First-principles data

[r²SCAN] indium monoantimonide (space group P3m1, #156), point defect Te_{In}, substitution level 1/18: length of lattice vector a = 4.651 Å, unit cell dimension c = 7.634 Å, mean dopant-site bond length (CN = 4) = 3.054 Å, relative variation of the volume per atom = 1.549 %
[r²SCAN] V3Mo5 (space group P4/mmm, #123), point defect Ti_{V} (site 2 of 2), with 16.7% titanium: length of lattice vector a = 3.090 Å, unit cell dimension c = 12.38 Å, mean dopant-site bond length (CN = 8) = 2.696 Å, relative variation of the volume per atom = 0.922 %
[HSE06] Be2BO3F (space group R-3c), N substituting for O, 1 in 18: length of lattice vector a = 4.444 Å, unit cell dimension c = 25.07 Å, avg. dopant–NN distance = 1.443 Å, relative variation of the volume per atom = 0.700 %
[r²SCAN] Ag2In2SiS6 (space group Cc), Al substituting for Si, 1 in 4: length of lattice vector a = 12.35 Å, b-axis length = 7.136 Å, unit cell dimension c = 12.26 Å, mean dopant-site bond length (CN = 4) = 2.230 Å, relative variation of the volume per atom = -0.036 %
[r²SCAN] CaNb6Sn6 (space group P6/mmm): length of lattice vector a = 5.789 Å, unit cell dimension c = 9.718 Å
[r²SCAN] TlIn5S6 (space group P21/m, #11), point defect Zn_{Tl}, substitution level 1/4: length of lattice vector a = 8.957 Å, b-axis length = 3.938 Å, unit cell dimension c = 17.60 Å, mean dopant-site bond length (CN = 13) = 3.702 Å, relative variation of the volume per atom = 0.369 %
[r²SCAN] γ-CuTi-type TiAg, point defect Zr_{Ti}, substitution level 1/16: length of lattice vector a = 2.913 Å, unit cell dimension c = 8.174 Å, mean dopant-site bond length (CN = 12) = 2.931 Å, relative variation of the volume per atom = 1.212 %
[r²SCAN] Mg3WO6 (space group P21/c), V substituting for W, 1 in 4: length of lattice vector a = 5.080 Å, b-axis length = 5.294 Å, unit cell dimension c = 9.037 Å, mean dopant-site bond length (CN = 6) = 1.875 Å, relative variation of the volume per atom = -1.049 %
[r²SCAN] trititanium aluminide (space group I4/mmm, #139): length of lattice vector a = 3.960 Å, unit cell dimension c = 8.489 Å
[r²SCAN] AuCu5 (space group Cmmm, #65): length of lattice vector a = 3.687 Å, b-axis length = 11.03 Å, unit cell dimension c = 3.692 Å, calculated density = 11.38 g/cm3, mean NN distance = 2.546 Å, shortest interatomic distance d_min = 2.514 Å
[r²SCAN] Cd3AsI3 (space group Pm, #6), point defect Al_{Cd} (site 3 of 3), substitution level 1/12: length of lattice vector a = 7.493 Å, b-axis length = 4.531 Å, unit cell dimension c = 7.865 Å, mean dopant-site bond length (CN = 2) = 2.426 Å, relative variation of the volume per atom = 0.116 %
[r²SCAN] TiCo4Au (space group F-43m, #216), vanadium-on-Ti substitution, substitution level 1/4 (remark: doubtful): length of lattice vector a = 6.723 Å, mean dopant-site bond length (CN = 16) = 2.812 Å, relative variation of the volume per atom = -0.220 %
[r²SCAN+rVV10] InSiTe3 (space group P-31m, #162): length of lattice vector a = 7.077 Å, unit cell dimension c = 7.213 Å
[r²SCAN] Mg2RhNiSb2 (space group Ibam, #72): length of lattice vector a = 6.089 Å, b-axis length = 12.41 Å, unit cell dimension c = 6.005 Å, calculated density = 6.643 g/cm3, mean NN distance = 2.663 Å, shortest interatomic distance d_min = 2.603 Å
[r²SCAN+D3(BJ)] Zr2TiSn2Se10 (space group P3m1, #156): length of lattice vector a = 3.760 Å, unit cell dimension c = 30.81 Å
[r²SCAN] AuCu6In (space group P-6m2, #187): length of lattice vector a = 5.369 Å, unit cell dimension c = 4.309 Å
[r²SCAN] CaPd7 (space group Fm-3m): length of lattice vector a = 7.964 Å
[r²SCAN] L11-ordered AuCu, point defect Cd_{Au}, substitution level 1/16: length of lattice vector a = 2.835 Å, unit cell dimension c = 12.82 Å, mean dopant-site bond length (CN = 12) = 2.775 Å, relative variation of the volume per atom = 0.381 %
[r²SCAN] Ba2Rh8SO15 (space group R3m): length of lattice vector a = 6.156 Å, unit cell dimension c = 36.48 Å
[HSE06] Hf2TiGeO8 (space group P2, #3): length of lattice vector a = 5.418 Å, b-axis length = 5.438 Å, unit cell dimension c = 5.711 Å
[r²SCAN] Sc3SnCN (space group P-3m1), O substituting for N, 1 in 6: length of lattice vector a = 3.298 Å, unit cell dimension c = 20.17 Å, mean dopant-site bond length (CN = 6) = 2.294 Å, relative variation of the volume per atom = -0.291 %
[r²SCAN] SrRu2O6 (space group P-31m), Os substituting for Ru, 1 in 6: length of lattice vector a = 5.228 Å, unit cell dimension c = 5.245 Å, mean dopant-site bond length (CN = 6) = 1.936 Å, relative variation of the volume per atom = 1.371 %
[PBEsol] NiAuSnSb, (11-20) film, about 10 Å thick (on the ordered crystal's own axes): length of lattice vector a = 5.318 Å, b-axis length = 7.134 Å, mean NN distance = 2.564 Å, vertical distance between the top and bottom atoms = 8.284 Å
[r²SCAN] InGaAl3Sb5 (space group P1, #1): length of lattice vector a = 4.412 Å, b-axis length = 6.241 Å, unit cell dimension c = 11.69 Å
[PBEsol] Fe2Pt2PdNi3 (space group C2/m, #12): length of lattice vector a = 7.454 Å, b-axis length = 7.212 Å, unit cell dimension c = 5.269 Å, calculated density = 12.95 g/cm3, mean NN distance = 2.593 Å, mean interatomic distance between nickel and its 12 nearest neighbouring atoms = 2.611 Å
[r²SCAN] La3IrPt (space group C2/m, #12): length of lattice vector a = 15.13 Å, b-axis length = 4.343 Å, unit cell dimension c = 9.867 Å, calculated density = 8.587 g/cm3, mean NN distance = 2.887 Å, angle between the a and c axes of the conventional cell = 106.4 degrees
[r²SCAN] Mg2CuAlSe4 (space group I-42m, #121): length of lattice vector a = 5.765 Å, unit cell dimension c = 11.48 Å
[r²SCAN] Ta5Mo4 (space group P-3m1, #164), point defect W_{Mo} (next to 8 Ta), substitution level 1/16: length of lattice vector a = 4.566 Å, unit cell dimension c = 8.377 Å, mean dopant-site bond length (CN = 8) = 2.781 Å, relative variation of the volume per atom = 0.079 %
[r²SCAN] Sr2SbBr (space group R-3m, #166), point defect Te_{Sb}, substitution level 1/7: length of lattice vector a = 4.786 Å, unit cell dimension c = 22.16 Å, mean dopant-site bond length (CN = 6) = 3.314 Å, relative variation of the volume per atom = -1.241 %
[r²SCAN] YTi2Co3 (space group P4/mmm, #123): length of lattice vector a = 2.980 Å, unit cell dimension c = 9.817 Å, calculated density = 6.884 g/cm3, mean NN distance = 2.566 Å, shortest interatomic distance d_min = 2.454 Å
[r²SCAN] ReSTe (space group F-43m, #216): length of lattice vector a = 10.13 Å [measured: a = 10.057 Å (diffraction)]
[r²SCAN] AgIn3Sb2Te2 (space group P-4m2, #115), point defect Bi_{Te}, with 12.5% bismuth: length of lattice vector a = 4.602 Å, unit cell dimension c = 13.12 Å, mean dopant-site bond length (CN = 4) = 2.866 Å, relative variation of the volume per atom = 0.181 %